crystal; space group; system; method; remark; result; experiment
BaHfSb₂O₈; No. 12; -; LMBJ; doubtful; hole mass (harmonic mean over directions) 6.121 m_e; -
CSe2; Cmce; -; r²SCAN+rVV10; -; volume 28.3 Å³ per atom; -
PbZrO₃; No. 38; -; optB88-vdW; -; volume 14.8 Å³ per atom; volume = 14.36 Å³/atom (diffraction)
BeZnSn₂As₄; No. 82; -; DFT-LDA; -; calculated smallest direct gap 0.268 eV; -
chalcopyrite CuAlS₂; No. 122; biaxially strained by +2% in the (110) plane; DFT (r2SCAN); -; calculated smallest direct gap 2.170 eV; unstrained CuAlS2 (I-42d): band gap = 3.4 eV
W₂B; No. 140; under uniaxial strain of -2.25% in the [001] direction, other dimensions fixed; DFT (PBEsol); -; "density of states within about 0.2 eV of the Fermi level 0.580 states/eV per atom; energy relative to the unstrained cell 11.40 meV/atom; uniaxial stress, positive in tension -13.53 GPa"; -
Ga₄S₃Se₂Te; No. 8; -; HSE06+D3(BJ); doubtful: it includes the strain energy of another functional's geometry; formation energy -0.58 eV per atom; -
Nb₂Pt₂S₇Te; No. 6; -; DFT-LDA; doubtful: it includes the strain energy of another functional's geometry; formation energy -0.71 eV per atom; -
Ni₃In₂; No. 164; -; DFT (PBEsol); -; formation energy -0.04 eV per atom; -
BiSF; No. 129; at the lattice parameters of YSF; PET-OMAD-S+D3(BJ) (machine-learned potential); -; bulk modulus 174 GPa; -
Ti₅Au; No. 123; -; optB88-vdW; doubtful: it includes the strain energy of another functional's geometry; formation energy -0.15 eV per atom; -
Ti₄Ir₂Si₃Ge; No. 74; -; DFT (r2SCAN); -; "density of states within about 0.4 eV of the Fermi level 0.487 states/eV per atom; energy relative to the Amm2 order 3.835 meV/atom"; -